{"compound": "intermetallic TaNbCo4", "space_group": "No. 166", "system": "+4.5% (0001) biaxial strain, out-of-plane dimension fixed", "method": "DFT (PBEsol)", "magnetic moment [μB/atom]": 0.3}
{"compound": "manganese aluminum lead germanide Mn2Al2PbGe", "space_group": "No. 99", "method": "DFT (LDA)", "magnetic moment [μB/atom]": 0.5}
{"compound": "CCrLiO4", "space_group": "No. 62", "method": "DFT (r2SCAN)", "magnetic moment [μB/atom]": 0.4}
{"compound": "tantalum manganese molybdenum phosphide TaMnMoP3", "space_group": "No. 146", "system": "lattice parameters set to TaWMoP3 values", "method": "DFT (PBE)", "magnetic moment [μB/atom]": 0.4}
{"compound": "FeCoPtNi", "space_group": "Pmmm", "system": "+5.4% shear strain between [001] and [010]", "experimental value": "unstrained Fe0.25Co0.25Ni0.25Pt0.25 (alloy, Fm-3m): saturation moment per atom = 1.456 μB (50 K, isothermal magnetization curve)", "method": "revPBE", "magnetic moment [μB/atom]": 1.4}
{"compound": "IMn2P", "space_group": "No. 156", "method": "rev-vdW-DF2", "remark": "not the ground state", "magnetic moment [μB/atom]": 2.2}
{"compound": "yttrium nickel silicide YNiSi", "space_group": "No. 62", "method": "DFT (PBE)", "magnetic moment [μB/atom]": 0.0}
{"compound": "niobium molybdenum chromium nitride NbMo2CrN4", "space_group": "No. 10", "system": "+1.5% strain applied along the [100] axis", "method": "DFT (PBEsol)", "magnetic moment [μB/atom]": 0.1}
{"compound": "strontium scandium cobalt oxide Sr2Sc2CoO6", "space_group": "No. 64", "method": "DFT (r2SCAN)", "magnetic moment [μB/atom]": 0.2}
{"compound": "cadmium copper fluoride CdCuF4", "space_group": "No. 123", "method": "DFT (r2SCAN)", "remark": "not the ground state", "magnetic moment [μB/atom]": 0.0}
{"compound": "Fe2PtNi", "space_group": "Pmmm", "system": "+1.6% biaxial strain in the (010) plane, other dimensions held", "method": "LAK", "magnetic moment [μB/atom]": 1.8}
{"compound": "Co3Ge2Nb3Si", "space_group": "No. 189", "system": "-3% (10-10) biaxial strain, out-of-plane dimension fixed", "method": "DFT (PBE)", "magnetic moment [μB/atom]": 0.2}
{"compound": "corundum-type O3V2", "space_group": "No. 167", "system": "ferromagnetic order", "method": "WC", "magnetic moment [μB/atom]": 0.4}
{"compound": "Cu2ZnSiO4", "space_group": "P-3m1", "method": "DFT (r2SCAN)", "magnetic moment [μB/atom]": 0.0}
{"compound": "rock-salt EuS", "space_group": "No. 225", "system": "uniaxial strain ∥ [111]: +1.6%, transverse dimensions constant", "experimental value": "unstrained EuS (Fm-3m): saturation moment per atom = 3.42 μB", "method": "DFT (PBE)", "magnetic moment [μB/atom]": 3.5}
{"compound": "intermetallic MnPt", "space_group": "No. 123", "method": "DFT (PBEsol)", "remark": "not the ground state", "magnetic moment [μB/atom]": 2.1}
{"compound": "iron thallium telluride Fe3TlTe3", "space_group": "No. 176", "system": "+2.4% strain applied along the [0001] axis", "method": "DFT (r2SCAN)", "magnetic moment [μB/atom]": 1.0}
{"compound": "niobium vanadium molybdenum sulfide NbV2MoS6", "space_group": "No. 146", "system": "+0.5% equibiaxial strain in (0001)", "method": "DFT (PBE)", "magnetic moment [μB/atom]": 0.1}
{"compound": "intermetallic RhCo", "space_group": "No. 166", "method": "DFT (PBE)", "magnetic moment [μB/atom]": 1.0}
{"compound": "Mg2Ir5NiC2", "space_group": "P4/mbm", "method": "DFT (PBE)", "magnetic moment [μB/atom]": 0.0}
{"compound": "lithium cobalt vanadium fluoride Li2CoVF7", "space_group": "No. 74", "method": "PBE+U", "magnetic moment [μB/atom]": 0.1}
{"compound": "intermetallic IrCo", "space_group": "No. 166", "method": "DFT (PBE)", "remark": "not the ground state", "magnetic moment [μB/atom]": 0.9}
{"compound": "intermetallic Fe3Co6InAl2", "space_group": "No. 71", "system": "-2.4% equibiaxial strain in (001)", "method": "DFT (PBEsol)", "magnetic moment [μB/atom]": 1.2}
{"compound": "CaO6RuSrTa", "space_group": "No. 216", "method": "DFT (r2SCAN)", "magnetic moment [μB/atom]": 0.1}